With PBEsol, we obtain for Sc₂Hf₂O₅Se₂ [I4/mmm] (remark: doubtful) a mean electronic relative permittivity of 7.249 and a long-wavelength refractive index (mean over directions) of 2.692.
Calculations on CdPbSSe [P3m1] with PET-OMat-S (machine-learned potential) (remark: without LO-TO splitting) yield a highest zone-center phonon of 262 cm-1.
Calculations on Al₂PSbO₈ [Cmmm] with r2SCAN yield a static dielectric constant of 11.6.
Calculations on PdCd₂ [P-3m1] with PBEsol (remark: without LO-TO splitting) yield a highest zone-center phonon of 177 cm-1.
Calculations on Li₂InO₂F [P-3m1] with DSH yield a calculated smallest direct gap of 6.226 eV.
Calculations on YPbGe [Pm] with PBEsol yield a highest zone-centre vibration of the computed cell of 186.6 cm⁻¹ and an energy of mixing from YGe2 and YPb2 in the Cmcm structure of 70.80 meV/atom.
With LDA, we obtain for GaSc2AlN4 [Pmmm] (remark: doubtful: it includes the strain energy of another functional's geometry) a formation energy of -1.56 eV/atom.
With LDA, we obtain for Fr₂CsAuF₆ [Fm-3m] a density of states within about 0.2 eV of the Fermi level of 0.937 states/eV per atom.
Calculations on Ca₃Al₂Se₆ [R3] with HSE06 yield a density of 3.371 g/cm³, a mean distance to the nearest neighbour of 2.505 Å, a lattice constant a of 7.404 Å, a lattice constant c of 20.17 Å and a mean distance from Ca to its 4 nearest neighbours of 2.832 Å.
With GW (G0W0 from HSE06), we obtain for 3R-AgAlO₂ (biaxially strained by +0.75% in the (10-10) plane) a calculated smallest direct gap of 4.098 eV.
Calculations on HgBiAs [R3m] with PBEsol yield an elastic constant C13 of 15.17 GPa, an elastic constant C33 of 28.68 GPa, an elastic constant C44 of 12.59 GPa, a Poisson's ratio (Hill average) of 0.294, a longitudinal speed of sound in a polycrystal of 2.061 km/s and a transverse speed of sound in a polycrystal of 1.113 km/s.
Calculations on Hg₄S₃Te [P-4m2] with r2SCAN yield a density of 7.543 g/cm³, a mean distance to the nearest neighbour of 2.612 Å, a lattice constant a of 4.328 Å, a lattice constant c of 12.06 Å and a mean distance from the Hg site to its 4 nearest neighbours of 2.640 Å.
With PBEsol, we obtain for Ir₄BiSb₃P₄ [P1] a volume of 18.7 Å³/atom.
With LDA, we obtain for AgCuZnSiTe3Se [P1] a volume of 25.7 Å³/atom.
With HSE06+D3(BJ), we obtain for TaWS2Se2 [P3m1] (+3% biaxial strain in the (0001) plane, other dimensions held) a density of states within about 0.2 eV of the Fermi level of 0.358 states/eV per atom, an energy relative to the unstrained cell of 27.96 meV/atom and a mean in-plane stress, positive in tension of 7.702 GPa.
With optB88-vdW, we obtain for SrMn₂NAs [Cmcm] (in the unit cell of CaMn₂NAs) a magnetic moment of 0.00 μB/atom.
Calculations on LiLuPtSn [F-43m] with LDA yield a formation energy of -0.98 eV/atom.
Calculations on Zn₂Hg₂SSeTe₂ [Cmm2] with PET-OMAD-S (machine-learned potential) (remark: without LO-TO splitting) yield a highest zone-center phonon of 260 cm-1.
With PBEsol, we obtain for Ga4As3Sb [P-4m2] a lowest optical phonon at the zone centre (negative if imaginary) of 51.73 cm⁻¹, a mean lattice thermal conductivity at 300 K of 20.62 W/(m K), a lattice thermal conductivity across the c axis at 300 K of 22.14 W/(m K), a lattice thermal conductivity along the c axis at 300 K of 17.59 W/(m K) and a mean lattice thermal conductivity at 300 K with a single isotope of each element of 20.98 W/(m K).
Calculations on K3Ta2AsO9 [P-3m1] with GW (G0W0 from HSE06) yield a calculated smallest direct gap of 4.977 eV.
Calculations on YAuOSe [P4/nmm] with PBEsol yield an electron effective mass of 0.13 m_e.
With PBEsol, we obtain for Cd₃N [P-6m2] a density of 8.417 g/cm³, a mean distance to the nearest neighbour of 2.512 Å, a lattice constant a of 3.261 Å, a lattice constant c of 7.524 Å and a mean distance from the Cd site to its first shell of neighbours of 2.877 Å.
Calculations on 2H β-GaSe with HSE06+D3 yield a calculated smallest direct gap of 1.950 eV. In experiments on GaSe (P63/mmc), the smallest direct gap is 1.97 eV (powder, diffuse reflectance).
With LAK, we obtain for TaNbCuAl₃ [R3m] (remark: doubtful: it includes the strain energy of another functional's geometry) a formation energy of -0.49 eV/atom.